Computed values

Experimentally, undoped LuVO4 (I41/amd) has a band gap of 3.8 eV (single crystal). We ran PBEsol+SOC on Ag substituting for Lu in zircon-type LuVO4 (I41/amd) (1 in 6) (remark: doubtful: the moment doesn't fit the electron count, so bands are partly filled on this k-mesh) and found that its calculated widest band gap in the vicinity of the Fermi level is 2.480 eV and its calculated E_gap (HOMO-LUMO) is 0.000 eV. When Li substituting for Ca in Ca2FePbO6 (P21/c) (1 in 8) is calculated with DFT-HSE06 (remark: not the ground state), the calculated widest band gap in the vicinity of the Fermi level is 1.078 eV, the calculated E_gap (HOMO-LUMO) is 1.078 eV, the net spin magnetization integrated over the cell is 15 Bohr magnetons and the maximum local spin moment is 4.088 Bohr magnetons. When Sn_As in Ga₃AlP₂As₂ (P4̄m2) (1 out of 8) is calculated with EV93, the calculated widest band gap in the vicinity of the Fermi level is 0.880 eV and the calculated E_gap (HOMO-LUMO) is 0.000 eV. When a neutral O vacancy (site 2 of 5) in Be2H3BO5 (P1) (33-atom cell) is calculated with HSE06+D3(BJ), the calculated widest band gap in the vicinity of the Fermi level is 5.728 eV and the calculated E_gap (HOMO-LUMO) is 5.728 eV. In the lab, undoped Zn2PN3 (Cmc21) shows a band gap of 4.2 eV (powder, N K-edge X-ray emission and absorption spectroscopy). We ran DFT-HSE06 on Sn_Zn in wurtzite-derived Zn₂PN₃ (1 out of 12) and found that its calculated widest band gap in the vicinity of the Fermi level is 2.254 eV and its calculated E_gap (HOMO-LUMO) is 2.254 eV. When N_O in Cs₂PuO₂Cl₄ (C2/m) (N doping level: 12.5%) is calculated with DFT-PBEsol, the calculated widest band gap in the vicinity of the Fermi level is 0.412 eV and the calculated E_gap (HOMO-LUMO) is 0.073 eV. When neutral V_O in barium scandium bismuth oxide (Ba₂ScBiO₆) (Fm3̄m) (30-atom supercell) is calculated with DSH, the calculated widest band gap in the vicinity of the Fermi level is 3.744 eV and the calculated E_gap (HOMO-LUMO) is 3.744 eV. We ran DFT-HSE06 on neutral V_Ca (site 2 of 2) in Ca₂SnGeTe₄ (P2/m) (32-atom supercell) and found that its calculated widest band gap in the vicinity of the Fermi level is 1.379 eV. Experimentally, undoped SiO2 (phase not stated) has a band gap of 8.95 eV. When Pt_Si (site 1 of 2) in SiO₂ (P1̄) (1 out of 12) is calculated with DD-RSH-CAM (remark: doubtful), the calculated widest band gap in the vicinity of the Fermi level is 4.994 eV. When Cu_Pd in PdSe₂O₅ (C2/c) (1 out of 4) is calculated with DFT-r2SCAN, the calculated widest band gap in the vicinity of the Fermi level is 1.069 eV and the calculated E_gap (HOMO-LUMO) is 1.069 eV. When neutral Sᵢ in radium hafnium sulfide (RaHfS₃) (Amm2) (30-atom supercell) is calculated with DFT-HSE06, the calculated widest band gap in the vicinity of the Fermi level is 1.242 eV and the calculated E_gap (HOMO-LUMO) is 0.000 eV. We ran PBE0 on a neutral Rb vacancy in Rb2PdCl3I (Amm2) (28-atom cell) and found that its calculated widest band gap in the vicinity of the Fermi level is 1.635 eV, its calculated E_gap (HOMO-LUMO) is 1.597 eV, its net spin magnetization integrated over the cell is 1 Bohr magnetons and its maximum local spin moment is 0.319 Bohr magnetons. We ran SCAN on neutral P_As (next to 2 Al and 2 In) in In₅AlP₄As₂ (Pm) (24-atom supercell) and found that its calculated widest band gap in the vicinity of the Fermi level is 0.886 eV and its calculated E_gap (HOMO-LUMO) is 0.886 eV. We ran DFT-HSE06 on P substituting for O (site 2 of 2) in Sc3AlO6 (R-3) (1 in 24) and found that its calculated widest band gap in the vicinity of the Fermi level is 2.229 eV, its calculated E_gap (HOMO-LUMO) is 1.617 eV, its net spin magnetization integrated over the cell is 1 Bohr magnetons and its maximum local spin moment is 0.456 Bohr magnetons. We ran DFT-HSE06 on Sn₆Ge₁₂Si₂₉P (P1) and found that its calculated widest band gap in the vicinity of the Fermi level is 0.661 eV and its calculated E_gap (HOMO-LUMO) is 0.000 eV. When S_Cl in Cu₂Te₂O₅Cl₂ (P4̄) (1 out of 8) is calculated with r2SCAN+D4 (remark: not the ground state), the calculated widest band gap in the vicinity of the Fermi level is 0.611 eV and the calculated E_gap (HOMO-LUMO) is 0.611 eV.